[HSE06] rock-salt MgTe, biaxially strained by +4.5% in the (111) plane: calculated band gap = 0.56 eV; vs measured: unstrained MgTe (F-43m): band gap = 3.67 eV (2 K)